crystal	space group	case	theory	remark	result	measured
KVMoO<sub>6</sub>	Pnma	gap: own, wavelength: 589, thickness: 500	r2SCAN with independent particles and r2SCAN's gap, where absorption reaches 1 per μm	-	photon energy at which absorption reaches 1 per μm 3.27 eV	-
Sc2(BO3)F3	P321	-	DFT-HSE06	-	computed least direct gap 7.07 eV; density 3.35 g/cm³; energy above competing phases 13 meV/atom	-
Li<sub>2</sub>GdPt<sub>2</sub>As<sub>2</sub>	R-3m	-	DFT-r2SCAN	the magnetic order is undecided	largest atomic moment 7.04 μB; magnetisation 0.00 T; size of the spin polarisation at Fermi level 0.0 %; lead of parallel spins over the best other order -1 meV per magnetic atom	-
Hf2ON2	Pbcn	-	DFT-HSE06	-	computed band gap 3.0 eV	-
RbLuS<sub>2</sub>	R-3m	-	DFT-HSE06	-	computed band gap 3.3 eV	RbLuS2 (R-3m): band gap 4.0 eV (doped, band edge in photoluminescence excitation)
CsFe<sub>2</sub>As<sub>2</sub>	I4/mmm	-	DFT-r2SCAN	-	volume 24 Å³ per atom	-
Cr<sub>2</sub>W<sub>5</sub>O<sub>13</sub>	P-1	-	r2SCAN+U	-	volume 11 Å³ per atom	-
RbYS2	R3m	-	DFT-HSE06	-	computed band gap 3.4 eV	RbYS2 (R-3m): band gap 4.04 eV (doped, band edge in photoluminescence excitation)
CsK<sub>5</sub>As<sub>2</sub>	P3m1	-	r2SCAN+rVV10	-	volume 38 Å³ per atom	-
B2 NiAl	Pm-3m	-	derived from r2SCAN and from the RPA on formation and cohesion (on PBE's orbitals)	-	correction by the RPA to the formation energy 0.08 eV per atom	-
Cs<sub>2</sub>Al<sub>2</sub>Sn<sub>3</sub>O<sub>10</sub>	C2/m	-	DFT-r2SCAN	-	bulk modulus 129 GPa	-
LiPd<sub>2</sub>Cu	P4/mmm	-	derived from the RPA on formation and cohesion (on PBEsol's orbitals)	-	formation energy per Li atom by the RPA -1.20 eV	-